First-principles data

We ran HSE06 hybrid DFT on Na2AgTlF6 in R3 (at 5 GPa) and found that its average electron effective mass is 0.60 m_e. When Bi2O2Se in I4/mmm ([100] axis strained uniaxially by -1.6%) is calculated with HLE17, the average electron effective mass is 0.21 m_e. In the lab, unstrained Bi2O2Se (tetragonal anti-ThCr2Si2 type, I4/mmm) shows an electron mass of 0.17 m_e (single crystal, in the basal plane, Shubnikov-de Haas).